{"formula": "Ca6Si2SO", "sg": "C2/m", "xc": "HSE06", "average distance d_avg from O to the 6 nearest atoms [Å]": 2.415, "average distance d_avg from S to the 6 nearest atoms [Å]": 2.677}
{"formula": "WRu3N4", "sg": "P3m1", "xc": "PBEsol", "average volume per atom [Å3/atom]": 10.9}
{"formula": "Heusler TiCo2Ge", "xc": "LDA", "N(E) within ~0.2 eV of E_F [states/eV per atom]": 0.904, "average Fermi velocity [10⁵ m/s]": 1.869, "spin polarization near E_F [%]": -16.27, "largest local magnetic moment (spin contribution) [Bohr magnetons]": 0.712}
{"formula": "LaZn2Sb", "sg": "P4/mmm", "xc": "MACE-MPA-0 (machine-learned potential)", "wavenumber of the lowest-lying optical phonon at the Brillouin zone centre (negative if imaginary) [1/cm]": -29.50}
{"formula": "AlBN2", "sg": "Pmc21", "case": "+1% biaxial strain in the (001) plane", "xc": "HSE06+BSE", "index of refraction at 589 nm (excitons included)": 2.256}
{"formula": "BaSr3Zn4In4", "sg": "Pm", "xc": "HSE06", "ΔE_f [eV/atom]": -0.38}
{"formula": "Sc2Pt2Ni2ZnIn", "sg": "P-4m2", "xc": "r2SCAN", "average volume per atom [Å3/atom]": 15.6}
{"formula": "NaHgInBr6", "sg": "P312", "xc": "PBEsol", "average volume per atom [Å3/atom]": 30.5}
{"formula": "SrCaSn2N4", "sg": "P4mm", "xc": "r2SCAN", "remark": "without LO-TO splitting", "highest optical phonon frequency at Γ [1/cm]": 708}
{"formula": "Mn6Bi3Se2S", "sg": "C2/m", "xc": "r2SCAN", "remark": "not the ground state", "average distance d_avg from S to the 6 nearest atoms [Å]": 2.631, "average distance d_avg from Se to the 6 nearest atoms [Å]": 2.715}
{"formula": "LiHf4InC2", "sg": "P-6m2", "xc": "PBEsol", "N(E) within ~0.2 eV of E_F [states/eV per atom]": 0.519, "Hill-averaged shear modulus G_H [GPa]": 52.69, "VRH Young's modulus [GPa]": 132.1, "elastic stiffness c11 [GPa]": 252.2, "elastic stiffness c12 [GPa]": 60.59, "elastic stiffness c13 [GPa]": 23.53}
{"formula": "B2 CoAl", "case": "+2% biaxial strain in the (111) plane", "xc": "r2SCAN", "remark": "without LO-TO splitting", "highest optical phonon frequency at Γ [1/cm]": 356}
{"formula": "NbB4", "sg": "Immm", "xc": "PBEsol", "Debye temperature derived from elastic moduli [K]": 1001}
{"formula": "wurtzite InN", "case": "+1.5% shear strain between [1-100] and [0001]", "xc": "OFR2", "calculated E_g [eV]": 0.00, "experimental value": "unstrained InN (P63mc): band gap 0.7 eV (300 K, direct)"}
{"formula": "MoC", "sg": "Cmcm", "xc": "r2SCAN-L", "calculated E_g [eV]": 0.00, "experimental value": "MoC (NaCl type, Fm-3m): band gap 0 eV (a metal, no gap)"}
{"formula": "SrLaLiSSe2", "sg": "Cmcm", "xc": "r2SCAN+D3(BJ)-ATM", "calculated minimum direct band gap [eV]": 2.384}
{"formula": "PtN2", "sg": "Pa-3", "xc": "HSE06", "average volume per atom [Å3/atom]": 9.1}
{"formula": "GaRh3", "sg": "I4/mmm", "xc": "LDA", "average volume per atom [Å3/atom]": 13.4}
{"formula": "YCuTeS", "sg": "Cm", "xc": "BLYP", "calculated E_g [eV]": 0.99}
{"formula": "SiSn", "sg": "P-4m2", "xc": "SCAN", "N(E) within ~0.2 eV of E_F [states/eV per atom]": 0.033}
{"formula": "YAsS2", "sg": "Cm", "xc": "r2SCAN", "wavenumber of the lowest-lying optical phonon at the Brillouin zone centre (negative if imaginary) [1/cm]": 66.03}
{"formula": "K2AuCuS2", "sg": "C2/m", "xc": "r2SCAN", "remark": "doubtful", "directionally averaged hole effective mass (harmonic mean) [m_e]": 0.436}
{"formula": "B2 RuAl", "sg": "Pm-3m", "case": "-0.5% biaxial strain in the (110) plane", "xc": "r2SCAN", "average volume per atom [Å3/atom]": 13.2, "experimental value": "unstrained RuAl (Pm-3m): volume 13.39 Å³/atom (diffraction)"}
{"formula": "Sr6ZrSe8", "sg": "Fm-3m", "case": "on the lattice of Ca6ZrSe8", "xc": "r2SCAN", "calculated E_g [eV]": 2.01}
{"formula": "MgZnHfTiN4", "sg": "P2/m", "case": "+1.2% biaxial strain in the (001) plane", "xc": "MACE-MPA-0+D3(BJ) (machine-learned potential)", "average volume per atom [Å3/atom]": 10.5}
{"formula": "Ge5Si3", "sg": "Pm", "xc": "PBEsol", "wavenumber of the lowest-lying optical phonon at the Brillouin zone centre (negative if imaginary) [1/cm]": 55.43}
{"formula": "CsK2Ag2H5", "sg": "C2/m", "case": "on the lattice of CsK2Na2H5", "xc": "mTASK", "calculated minimum direct band gap [eV]": 2.770}
{"formula": "GeSi6C", "sg": "P3m1", "xc": "PET-OMat-S (machine-learned potential)", "remark": "without LO-TO splitting", "highest optical phonon frequency at Γ [1/cm]": 619}
{"formula": "Al2S2Se", "sg": "I41md", "xc": "r2SCAN", "conduction-band effective mass [m_e]": 0.40}
{"formula": "Sc4GeO8", "sg": "C2/m", "xc": "SevenNet-l3i5 (machine-learned potential)", "average volume per atom [Å3/atom]": 12.4}
{"formula": "HfZrO4", "sg": "P-4m2", "case": "at 5 GPa", "xc": "vdW-DF3-opt2", "average volume per atom [Å3/atom]": 10.9}
{"formula": "SiSe2O6", "sg": "P21/c", "xc": "r2SCAN", "maximum phonon frequency at Γ (simulation cell) [1/cm]": 888.0}